Within PBE+D3(BJ), 1T-HfSe2 (+1% biaxial strain in the (0001) plane) is found to have a lattice constant a of 3.753 Å, a lattice constant c of 6.042 Å, a density of 7.580 g/cm³, a mean distance to the nearest neighbour of 2.677 Å, a shortest distance from Se to its first shell of neighbours of 2.677 Å and a longest distance from Se to its first shell of neighbours of 2.677 Å. When unstrained HfSe2 (CdI2 type, P-3m1) is measured, a = 3.748 Å. When unstrained HfSe2 (P-3m1) is measured, the density is 7.46 g/cm³.
Within GW (G0W0 from PBE), ScInN2 (P4/mmm, #123) is found to have a computed smallest direct gap of 1.106 eV.
A sheet of C (+2% uniaxial strain in its plane, at right angles to a shortest lattice vector) was studied in revPBE, where its lowest optical phonon at the zone centre (negative if imaginary) equals 861.3 cm⁻¹.
2H-SiC (P63mc, #186) (+0.5% biaxial strain in the (0001) plane) was studied in PBE, where its lattice constant a equals 3.107 Å, its lattice constant c equals 5.069 Å, its density equals 3.142 g/cm³, its mean distance to the nearest neighbour equals 1.900 Å, its shortest distance from C to its first shell of neighbours equals 1.900 Å and its longest distance from C to its first shell of neighbours equals 1.908 Å. Experiment gives unstrained SiC (2H wurtzite, P63mc) a density of 3.2 g/cm³ (single crystal, X-ray density, X-ray diffraction). Experiment gives unstrained SiC (2H, P63mc) a = 3.076, c = 5.048 Å.
CoMo (R-3m, #166) was studied in PBEsol (remark: not the ground state), where its volume equals 13 Å³/atom.
PdPtS2 (Pmm2, #25) was studied in LAK, where its computed band gap equals 0.3 eV.
Sr2SbH (P4/mmm, #123) was studied in PBE, where its volume equals 31 Å³/atom.
Ga3Al2P5 (Cm) (-2% uniaxial strain along [100]) was studied in LDA, where its energy relative to the unstrained cell equals 3.968 meV/atom and its uniaxial stress, positive in tension equals -3.127 GPa.
AlNbO4 (P-4m2) (at 12 GPa) was studied in PBEsol, where its computed band gap equals 2.3 eV.
Pd6GeSi2 (P-6) (-0.75% uniaxial strain along [0001]) was studied in PBE, where its density of states within about 0.2 eV of the Fermi level equals 0.221 states/eV per atom, its energy relative to the unstrained cell equals 0.185 meV/atom and its uniaxial stress, positive in tension equals -0.498 GPa.
SnSiO4 (P2, #3) was studied in HSE06, where its computed smallest direct gap equals 4.010 eV.
CdIn2HfO6 (P-6m2) was studied in PBE, where its density of states within about 0.2 eV of the Fermi level equals 0.106 states/eV per atom.
Within PBE, Na2PtO3 (Fddd, #70) is found to have a hole mass (harmonic mean over directions) of 1.939 m_e.
corundum-type In2O3 (+4.5% shear strain between [1-100] and [0001]) was studied in r2SCAN (remark: without LO-TO splitting), where its highest zone-center phonon equals 619 cm-1. When unstrained In2O3 (R-3c) is measured, the highest zone-centre phonon is 590.3 cm⁻¹ (powder, room-temperature Raman scattering).
GaAl2B3P6 (P3m1, #156) was studied in LDA, where its volume equals 15 Å³/atom.
Within PBEsol, Ag3Cu2NiSn2 (R3m, #160) (at 4 GPa) is found to have a volume of 15 Å³/atom.
Within vdW-DF-C09, Pb2ScTaO6 (P4/mmm, #123) (remark: doubtful: it includes the strain energy of another functional's geometry) is found to have a formation energy of -2.6 eV/atom.
Within PET-OMat-S (machine-learned potential), Hf4ZrC5 (I4/mmm, #139) is found to have a shear modulus (Hill average) of 165.3 GPa, a Young's modulus (Hill average) of 400.6 GPa, an elastic constant C11 of 447.0 GPa, an elastic constant C12 of 141.6 GPa, an elastic constant C13 of 106.0 GPa and an elastic constant C33 of 482.2 GPa.
Within HSE06, a sheet of SbAlSe2Te is found to have a computed band gap of 1.1 eV.
Within PBEsol, Sc3In2N5 (R-3m) (-1.2% uniaxial strain along [0001]) is found to have an electron effective mass of 0.62 m_e.
Within r2SCAN, Ba2LuNi3O7 (Pmmm, #47) is found to have a magnetic moment of 0.4 μB/atom.
Co4GeSi3 (R3) (+1% uniaxial strain along [11-20]) was studied in r2SCAN, where its mean transverse strain equals -0.273 %.
SnSi4C5 (R3m, #160) (+1% biaxial strain in the (0001) plane, other dimensions held) was studied in GFN1-xTB (tight binding), where its electron effective mass equals 0.66 m_e.
Within PBEsol, WMoO6 (Pmm2, #25) (+1.5% uniaxial strain along [001]) is found to have an energy relative to the unstrained cell of 0.940 meV/atom and a uniaxial stress, positive in tension of 1.849 GPa.
TaMo2ReS8 (P-6m2, #187) was studied in LDA, where its computed band gap equals 0.0 eV.
Within LDA, Ti4ZnSnN2 (P-6m2) (-0.5% biaxial strain in the (0001) plane) is found to have a strain normal to the (0001) plane of 0.417 %.
Within SevenNet-0 (machine-learned potential), Ag3Bi2SbS6 (P-3m1) is found to have a volume of 22 Å³/atom.
Within PBE+D3(BJ), NbSbBr (P3m1, #156) (+1% biaxial strain in the (0001) plane) is found to have a density of states within about 0.2 eV of the Fermi level of 0.768 states/eV per atom, a mean Fermi velocity of 3.266 10⁵ m/s, an energy relative to the unstrained cell of 2.458 meV/atom and a mean in-plane stress, positive in tension of 1.554 GPa.
Ca3In (Fm-3m, #225) (+0.75% biaxial strain in the (111) plane) was studied in PBE, where its computed band gap equals 0.0 eV.
brownmillerite Sr2In2O5 (Ima2, #46) was studied in r2SCAN, where its volume equals 16 Å³/atom. In experiments on it, the volume is 15.46 Å³/atom (diffraction).
Within WC, LiAgMn2O4 (P2/m, #10) (no spin) (remark: doubtful: it includes the strain energy of another functional's geometry) is found to have an energy relative to the ferromagnetic start of 938.4 meV per Mn atom.
Within HSE06@PBE, Zn2STe (P3m1) is found to have a computed smallest direct gap of 1.101 eV.